Simulation summary

PBE predicts that BiPb2ScO6 [Pmm2, #25] (remark: doubtful: the gap is so narrow that the bands may be crossed or inverted) has a calculated direct gap Eg,dir of 0.048 eV.
PBE+D3(BJ) gives ReTaSe4 [P-6m2, #187] (under an applied pressure of 0.5 GPa) a (V − V0)/V0 of -1.063 %.
PBEsol predicts that Sr3PCl3 [Pm-3m] (remark: without LO-TO splitting) has a highest Γ-point phonon frequency of 226 cm^-1.
PET-OMAD-S (machine-learned potential) gives HgZnS2 [R3m] a cell volume per atom of 22 Å³ per atom.
r2SCAN gives AlGa3P4 [P-4m2, #115] a heat of formation of -0.6 eV atom⁻¹.
WC gives AlGa7P3As5 [Cm, #8] a heat of formation of -0.4 eV atom⁻¹.
PBEsol predicts that β-Ag2Te [P21/c] has a Hill shear modulus of 18.23 GPa, an aggregate Young's modulus Y (VRH) of 50.37 GPa, a polycrystalline Poisson's ratio ν (Hill average) of 0.381, a longitudinal wave speed cL in a polycrystal of 3.304 km/s, a speed of sound (shear waves, polycrystal) of 1.447 km/s and a θD^el of 174.1 K. Experimentally, it has a Debye temperature of 150 K (α, monoclinic, 80 K).
MACE-MPA-0 (machine-learned potential) predicts that GaBP2 [R3m, #160] (remark: without LO-TO splitting) has a highest Γ-point phonon frequency of 550 cm^-1.
r2SCAN predicts that Hf3Ti2Ga3 [P63/mcm] (+2.4% biaxial strain in the (0001) plane) has an a-axis length of 8.010 Å, a unit-cell edge length c of 5.378 Å, a mass density of 9.340 g/cc, a mean NN distance of 2.757 Å, a shortest bond length from Ti to its first coordination sphere of 2.689 Å and a longest Ti–neighbour distance in the first coordination sphere of 2.798 Å.
PET-MAD-S 1.6 (machine-learned potential) gives Ga6InAlSb8 [F-43m, #216] (under an applied pressure of 1.5 GPa) a cell volume per atom of 29 Å³ per atom.
PBE predicts that cubic ZrO2 [Fm-3m] (remark: without LO-TO splitting) has a highest Γ-point phonon frequency of 551 cm^-1. Experimentally, ZrO2 (monoclinic, P21/c) has a highest zone-centre phonon of 753 cm⁻¹ (powder, Raman spectroscopy).
r2SCAN predicts that Mn2Te3 [R-3c] (-0.8% biaxial strain in the (0001) plane) has an average DOS within approximately ±0.2 eV of the Fermi level of 0.578 states/eV per atom and a maximum local spin moment of 3.472 Bohr magnetons.
PBE gives VZrN2 [P-6m2, #187] a ρλ figure of merit for basal-plane transport of 12.54 10⁻¹⁶ Ω m², a c-axis resistivity scaling figure of merit (ρ0λ) of 13.21 10⁻¹⁶ Ω m², a polycrystalline Poisson's ratio ν (Hill average) of 0.287, a longitudinal wave speed cL in a polycrystal of 8.024 km/s, a speed of sound (shear waves, polycrystal) of 4.384 km/s and a θD^el of 667.6 K.
rev-vdW-DF2 predicts that AlP [P-6m2, #187] has a heat of formation of -0.2 eV atom⁻¹. As measured, AlP (F-43m) has a formation enthalpy of -0.8628 eV/atom (single crystal, 298 K).
LDA (VWN) gives Ti2HfN3 [P-3m1, #164] an average DOS within approximately ±0.2 eV of the Fermi level of 0.352 states/eV per atom.
LDA gives CrTiO3 [R3c, #161] a net spin moment of 0.4 μ_B/atom.
r2SCAN predicts that ScIn2GaO6 [R3] (+2% biaxial strain in the (0001) plane, other dimensions held) has a calculated direct gap Eg,dir of 2.620 eV.
HSE06@PBE predicts that wurtzite BeO [P63mc, #186] has a calculated direct gap Eg,dir of 9.507 eV. In the lab, it shows a band gap of 10.6 eV (wurtzite).
PBEsol predicts that Zn3MgO4 [Pmm2, #25] (biaxial ε∥ = -1%, (001) plane) has a frequency of the lowest Γ-point optical mode (negative values denote imaginary frequencies) of 86.87 cm^-1.
PBEsol predicts that In2GeSiO7 [Cm] (-1% biaxial strain in the (010) plane) has a cell volume per atom of 12 Å³ per atom.
PBEsol gives Ti2ZrHfO8 [P422, #89] a heat of formation of -3.4 eV atom⁻¹.
PBE gives Sn2Zr3Ca3C2 [P-4m2, #115] (biaxial ε∥ = -0.5%, (100) plane) a calculated energy gap of 0.0 eV.
LDA predicts that GeSiN2O [Cm, #8] (-1% strain applied along the [100] axis) has a me* of 0.60 m_e.
PBEsol predicts that L11 PtCo [R-3m, #166] (non-spin-polarized) has a cell volume per atom of 13 Å³ per atom. Experimentally, PtCo (P4/mmm) has a volume of 13.34 Å³/atom (diffraction).